full-Heusler VFe2Ga: calculated and measured properties

Lattice constant a
- experiment: 5.77 Å
- experiment: 5.782 Å (L2_1)
- experiment: 5.776 Å (L2_1)
- calculated, GGA-PBEsol: 5.645 Å
- calculated, r²SCAN: 5.663 Å